Q: What does r²SCAN+D4 give for Ca3MgZn2N2Sb2 (Pm) (remark: doubtful: it includes the strain energy of another functional's geometry)?
A: The heat of formation is -0.78 eV atom⁻¹.

Q: What does DD-PBE0 give for silica (Ia-3d) (-0.75% biaxial strain in the (111) plane)?
A: The calculated lowest direct band-gap energy E_dir is 10.64 eV.
In the lab, unstrained SiO2 (P42/mnm) shows an optical gap of 8.75 eV (single crystal, 290 K, optical absorption threshold).